Simulation summary

AuPt4CrP [P4/mmm], at the lattice parameters of CrPt4CoP; hybrid DFT (HSE06); theoretical band gap Eg 0.00 eV
Pd6ReMg [I4mm]; BEEF-vdW; theoretical band gap Eg 0.00 eV
RbI [R3m]; r2SCAN+D3(BJ)-ATM; theoretical band gap Eg 4.38 eV [measured: RbI (rock salt, Fm-3m): band gap = 6.3 eV (mostly low-temperature values)]
MgBaO2 [P4/mmm]; HISS; theoretical band gap Eg 2.31 eV
ordered Mg0.25Cd0.75Se0.25Te0.75 [P3m1], biaxially strained by -1.2% in the (0001) plane; LDA (VWN); theoretical band gap Eg 0.34 eV
CuCs5O2Te [P4/mmm]; DFT (r2SCAN); theoretical band gap Eg 0.92 eV
CaInAlSe4 [I-4], -1% biaxial strain in the (100) plane; hybrid DFT (HSE06); theoretical band gap Eg 3.28 eV
CuFeBr2I2 [P1]; SCAN0; theoretical band gap Eg 2.92 eV
AsNO [I212121]; hybrid DFT (HSE06); theoretical band gap Eg 3.98 eV
chalcopyrite AgAlSe2 [I-42d], -0.5% uniaxial strain along [001]; hybrid DFT (HSE06); theoretical band gap Eg 2.33 eV [measured: unstrained AgAlSe2 (I-42d): band gap = 2.5 eV]
Ca3Al3Ge2NbO14 [P321], at the lattice parameters of Ca3Al3Si2NbO14; hybrid DFT (HSE06); theoretical band gap Eg 5.53 eV
AgAlO2 [P63/mmc], +2.25% shear strain between [0001] and [11-20]; SOGGA11; theoretical band gap Eg 1.54 eV [measured: AgAlO2 (Pna21): optical gap = 2.8 eV (give or take 0.1, at an unstated temperature, by diffuse reflectance, on a powder)]
Sc4C [Cmce], at the lattice parameters of Sc4O; TM; theoretical band gap Eg 0.00 eV
ordered Cd0.375Hg0.25Zn0.375S [P3m1], -0.5% [0001] uniaxial strain; hybrid DFT (HSE06); theoretical band gap Eg 1.63 eV
NiCaN [P4/mmm]; hybrid DFT (HSE06); theoretical band gap Eg 0.00 eV
V3Hf [P4/nmm]; HISS+SOC (remark: doubtful: it relaxed to a cell whose proportions differ from the given one's by over 8%); theoretical band gap Eg 0.00 eV